Calculated properties

Task: estimate the PET-OMAD-S (machine-learned potential) result for Pb4C3Ge (space group No. 115).
Answer: C44 39.07 GPa, Poisson's ratio from the Hill-averaged bulk and shear moduli 0.309, longitudinal wave velocity of the polycrystalline aggregate 3.459 km/s, polycrystalline shear wave velocity 1.818 km/s and θ_D^el 218.7 K

Task: estimate the r2SCAN meta-GGA result for BaBe3O4 (space group P-62c).
Answer: directionally averaged hole effective mass (harmonic mean) 1.633 mₑ, VRH shear modulus G 82.14 GPa, E_Hill 207.0 GPa, C11 286.7 GPa and C12 100.7 GPa

Task: estimate the GGA-PBE result for Ni (space group Fm-3m).
Answer: mean atomic volume 11 A^3/atom
Measurements on it find a volume of 10.94 Å³/atom (293 K, diffraction).

Q: What does WC give for Te-I?
A: The mean atomic volume is 32 A^3/atom.
When it is measured, the volume is 33.77 Å³/atom (diffraction).

Q: What does PBEsol+D3(BJ) give for 4H-SiC (space group No. 186) (-2.4% (0001) biaxial strain, out-of-plane dimension fixed)?
A: The strain energy is 24.21 meV per atom and the mean in-plane stress σ_∥ (positive = tensile) is -16.55 GPa.

Task: estimate the AM05 result for a sheet of TaAsCl.
Answer: density of states N(E) averaged over approximately E_F ± 0.2 eV 0.486 states/eV per atom

Task: estimate the SevenNet-0 (machine-learned potential) result for Al2GaScLu4O12 (space group No. 146) (+1.2% [1-100] uniaxial strain).
Answer: mean atomic volume 12 A^3/atom

Q: What does MACE-MPA-0 (machine-learned potential) give for Cu2Zn6CO (space group No. 123) (remark: without LO-TO splitting)?
A: The highest-frequency Γ mode without LO–TO splitting is 560 cm⁻¹.

Task: estimate the GGA-PBEsol result for SnSSe (space group No. 186) (fixed WSSe cell).
Answer: density of states N(E) averaged over approximately E_F ± 0.2 eV 0.536 states/eV per atom

Task: estimate the r²SCAN0 result for ordered Sb2P1.5As1.5Al (space group No. 156) (under an applied pressure of 2 GPa).
Answer: theoretical bandgap 0.0 eV

Q: What does GGA-PBEsol give for VGaMg2P4 (space group No. 82) (remark: without LO-TO splitting)?
A: The highest-frequency Γ mode without LO–TO splitting is 420 cm⁻¹.

Q: What does GGA-PBE give for TiZrO4 (space group R-3m)?
A: The theoretical bandgap is 1.6 eV.
Measurements on TiZrO4 (alloy, Pbcn) find a band gap of 3.65 eV (diffuse reflectance at room temperature).